Simulation summary

fcc rhodium, ε_biax = -1% in the (110) plane; PBEsol; volume 13.3 Å³ per atom [observed: unstrained Rh (Fm-3m): volume 13.75 Å³/atom (diffraction)]